Simulation summary

When NiAs-type NiS (-1.5% equibiaxial strain in (0001)) is calculated with r²SCAN, the strain normal to the (0001) plane is 1.519 %.
When PbRuO3 (P21/m) is calculated with r2SCAN+D3(BJ), the volume is 13.1 Å³/atom.
We ran r²SCAN on Ta5Nb (P-3m1) (+1.5% uniaxial strain along [0001]) and found that its lattice constant a is 4.660 Å, its lattice constant c is 5.801 Å, its density is 15.19 g/cm³, its mean distance to the nearest neighbour is 2.847 Å, its shortest distance from Nb to its first shell of neighbours is 2.849 Å and its longest distance from Nb to its first shell of neighbours is 2.900 Å.
When IrO<sub>2</sub> (R-3m) is calculated with r2SCAN+D3(BJ), the volume is 11.8 Å³/atom. As measured, IrO2 (P42/mnm) has a volume of 10.68 Å³/atom (diffraction).
We ran PET-OMAD-S (machine-learned potential) on CuCa (Pm-3m) (fixed CaZn cell) and found that its bulk modulus is 28 GPa.
We ran MN15-L on WTa<sub>3</sub> (Immm) and found that its density of states within about 0.2 eV of the Fermi level is 0.886 states/eV per atom and its mean Fermi velocity is 5.191 10⁵ m/s.
When Mo<sub>7</sub>Ta (P4/mmm) (uniaxially strained by -0.8% along [110]) is calculated with r²SCAN, the mean transverse strain is 0.193 %.
When S2As2O9 (P21/c) (at 1.5 GPa) is calculated with r2SCAN+D3(BJ)+SOC, the calculated band gap is 4.90 eV.
When Ni<sub>2</sub>Co<sub>3</sub> (P4/mmm) (+1.5% equibiaxial strain in (110)) is calculated with PET-OMat-S (machine-learned potential), the energy relative to the unstrained cell is 3.157 meV/atom and the mean in-plane stress, positive in tension is 2.960 GPa.
We ran PBEsol on ZrMgTe<sub>2</sub> (P6<sub>3</sub>/mmc) (external pressure of 1 GPa) and found that its volume is 24.2 Å³/atom.
When InNa<sub>2</sub>H<sub>5</sub> (P4/mmm) is calculated with r²SCAN, the hole mass (harmonic mean over directions) is 0.725 m_e.
We ran LDA on InTe (Fm-3m) and found that its density of states within about 0.2 eV of the Fermi level is 0.441 states/eV per atom and its mean Fermi velocity is 10.51 10⁵ m/s.
We ran PBEsol on half-Heusler MnNiSb (F-43m) (+2.25% equibiaxial strain in (001)) and found that its density is 7.747 g/cm³, its mean distance to the nearest neighbour is 2.541 Å, its shortest distance from Ni to its first shell of neighbours is 2.541 Å, its longest distance from Ni to its first shell of neighbours is 2.541 Å and its strain normal to the (001) plane is -2.051 %. As measured, unstrained MnNiSb (C1_b half-Heusler, F-43m) has a density of 7530 kg/m³.
When Ti3GaN (Cmcm) is calculated with PBEsol, the density of states within about 0.2 eV of the Fermi level is 0.594 states/eV per atom, the shear modulus (Hill average) is 112.1 GPa, the Young's modulus (Hill average) is 275.0 GPa, the Poisson's ratio (Hill average) is 0.226, the longitudinal speed of sound in a polycrystal is 7.466 km/s and the transverse speed of sound in a polycrystal is 4.441 km/s.
We ran r²SCAN on Pt5Ag3 (R-3m) (remark: doubtful) and found that its lattice constant c is 14.01 Å.
We ran PBEsol on SrBaSbCl (R3m) (remark: doubtful) and found that its static permittivity is 18.3.
We ran r2SCAN+D3(BJ) on C12H6N2O2S2 (P21/c) (at 4 GPa) (remark: doubtful) and found that its mean electron mass is 1.67 m_e.
We ran HSE06 on Mn<sub>2</sub>UGe<sub>2</sub> (I4/mmm) and found that its net moment is 2.19 μB/atom. In experiments on it, the saturation moment per atom is 1.23 μB (single crystal, pulsed-field magnetisation along the easy c axis).
We ran PBEsol on Pt7In3 (C2/m) (+1.6% uniaxial strain along [010]) and found that its density of states within about 0.2 eV of the Fermi level is 0.565 states/eV per atom, its energy relative to the unstrained cell is 1.705 meV/atom and its uniaxial stress, positive in tension is 2.077 GPa.
We ran PBEsol on Fe3Zn (R-3m) and found that its net moment is 0.88 μB/atom.
We ran HSE12 on U2Pd2Sn (P4/mbm) and found that its density of states within about 0.2 eV of the Fermi level is 0.496 states/eV per atom, its spin polarisation near the Fermi level is 8.11 % and its largest spin moment on one atom is 1.998 μB. In experiments on it, the ordered moment is 2 μB (for U, give or take 0.1, at 10 K, by neutron diffraction).
When Si<sub>5</sub>C<sub>3</sub> (P-4m2) (external pressure of 3 GPa) is calculated with non-SCC DFTB (tight binding), the volume is 13.5 Å³/atom.
We ran PET-OMAD-S (machine-learned potential) on Cs2TeO3 (P321) and found that its elastic constant C11 is 29.87 GPa, its elastic constant C12 is 22.11 GPa, its elastic constant C13 is 10.10 GPa, its elastic constant C33 is 26.22 GPa and its elastic constant C44 is -2.62 GPa.
We ran HSE06+BSE on Si2CN4 (Aea2) (-4.5% biaxial strain in the (010) plane, other dimensions held) and found that its binding energy of the lowest direct exciton is 1.175 eV and its refractive index at 589 nm with excitons is 1.891.
When InAuSc<sub>2</sub> (P4/mmm) is calculated with HSE06, the bulk modulus is 86 GPa.
We ran MACE-MPA-0 (machine-learned potential) on BaSr5ZrO8 (Immm) and found that its volume is 18.5 Å³/atom.
When VNbSe<sub>4</sub> (Pm) (fixed NbMoSe<sub>4</sub> cell) is calculated with r2SCAN+D3(BJ), the density of states within about 0.2 eV of the Fermi level is 0.199 states/eV per atom, the spin polarisation near the Fermi level is -67.94 %, the shear modulus (Hill average) is 28.85 GPa, the Young's modulus (Hill average) is 72.23 GPa, the largest spin moment on one atom is 1.390 μB and the Poisson's ratio (Hill average) is 0.252.
When TiSc<sub>2</sub>O (P6<sub>3</sub>/mmc) (+1% equibiaxial strain in (0001)) is calculated with WC, the calculated band gap is 0.00 eV.
When TiZnH<sub>6</sub> (Fm-3m) is calculated with TASK, the calculated band gap is 1.16 eV.
We ran PET-OMat-S (machine-learned potential) on hexagonal NiMg<sub>2</sub> and found that its volume is 17.0 Å³/atom. In experiments on it, the volume is 17.17 Å³/atom (diffraction).
We ran AK13 on UK<sub>2</sub>O<sub>4</sub> (I4/mmm) (+3% equibiaxial strain in (100)) and found that its calculated smallest direct gap is 2.035 eV.
When orthorhombic RbAsS3 (Immm) (using the CsAsS3 cell parameters) is calculated with M06-SX (remark: doubtful), the mean electron mass is 1.70 m_e.